DFT results

formula	symmetry	case	experimental value	method	remark	result
BPSe4	P222	As substituting for Se (site 1 of 2), 1 in 32	-	r2SCAN+D3(BJ)	-	largest on-site spin moment 0.157 μ_B
orthorhombic Na2NiCrF7	Imma	-	-	DFT (PBEsol)	not the ground state	largest on-site spin moment 2.529 μ_B
monoclinic Sr2FeNbO6	P21/c	(010) facet, 5.6 Å thick film	-	r2SCAN meta-GGA	not the ground state	largest on-site spin moment 3.768 μ_B
orthorhombic Gd3SbO7	Cmcm	-	-	r2SCAN meta-GGA	-	largest on-site spin moment 6.931 μ_B
UMnO4	Imma	-	-	PBEsol+SOC	doubtful: the moment doesn't fit the electron count, so bands are partly filled on this k-mesh	largest on-site spin moment 4.081 μ_B; maximum on-site orbital magnetic moment (absolute value) 0.329 μ_B
trigonal BaMnPtO6	P312	(11-20) facet, 5.1 Å thick film	-	DFT (PBEsol)	-	largest on-site spin moment 1.208 μ_B
monoclinic CuWO4	P21/c	(001) facet, 10.5 Å thick film	-	DFT (PBEsol)	not the ground state	largest on-site spin moment 0.608 μ_B; N(E) within ~0.2 eV of EF 0.399 states/eV per atom; spin polarization near the Fermi level 2.16 %
monoclinic V2Pt3S3Se7	Cm	-	-	r2SCAN+D3(BJ)	-	largest on-site spin moment 1.258 μ_B
karelianite (V2O3)	-	-	ordered moment 1.2 μB (for V)	HSE06 hybrid DFT	-	largest on-site spin moment 1.897 μ_B
orthorhombic ordered K0.5Li0.5CuCl2	I222	neutral Cl vacancy, 32 atoms/cell	-	HSE06 hybrid DFT	doubtful: the result may have an error that comes from the set-up or the analysis	largest on-site spin moment 0.127 μ_B
VOF2	Imm2	sheet, 2 layers	-	LDA+U	-	largest on-site spin moment 1.063 μ_B
monoclinic SrFeO2Cl	C2/m	(100) facet, 9.5 Å thick film	-	HSE12s	not the ground state	largest on-site spin moment 4.164 μ_B
UNCl	P4/nmm	-	-	r2SCAN meta-GGA	-	largest on-site spin moment 1.993 μ_B
triclinic Mn2CuAs2O8	P-1	(001) facet, 12.3 Å thick film	-	r2SCAN meta-GGA	-	largest on-site spin moment 4.310 μ_B
ferberite (FeWO4)	P2/c	(001) surface, 4.9 Å film	-	r2SCAN meta-GGA	-	largest on-site spin moment 3.360 μ_B
rhombohedral BiFeO3	R3c	-	ordered moment 3.8 μB (for Fe, approximate)	SCAN	-	largest on-site spin moment 3.965 μ_B
monoclinic KCeSiS4	P21	-	-	r2SCAN meta-GGA	-	largest on-site spin moment 0.991 μ_B
cubic Ni2GeO4	Fd-3m	-	ordered moment 2.2 μB (cubic, for Ni, 4.2 K)	r2SCAN+rVV10	-	largest on-site spin moment 1.677 μ_B
rhombohedral CrSiTe3	R-3	-	ordered moment 2.8 μB (rhombohedral van der Waals layered, single crystal, for Cr, 2 K, isothermal magnetization)	DFT-LDA	-	largest on-site spin moment 3.515 μ_B
β-Si3N4	-	Nb on the Si site, 8.33% Nb doping	-	r2SCAN-L	doubtful: differences from other cells or methods may come from unequal k-meshes, smearings or other settings	largest on-site spin moment 0.690 μ_B
tetragonal Sr2HFCl2	P-4m2	neutral Sr vacancy, 24 atoms/cell	-	HSE06 hybrid DFT	doubtful	largest on-site spin moment 0.840 μ_B
Sr2PrSbO6	P21/c	-	-	PBEsol+SOC	doubtful	largest on-site spin moment 1.773 μ_B; maximum on-site orbital magnetic moment (absolute value) 1.324 μ_B
Th3P4-type U3Sb4	-	-	ordered moment 2.36 μB (Th3P4 type, for U, U5-6 sites, net moment along [001])	DFT-LDA	doubtful: the moment doesn't fit the electron count, so bands are partly filled on this k-mesh	largest on-site spin moment 1.781 μ_B
monoclinic In2MnZr2S6	C2/m	-	-	r2SCAN meta-GGA	not the ground state	largest on-site spin moment 4.436 μ_B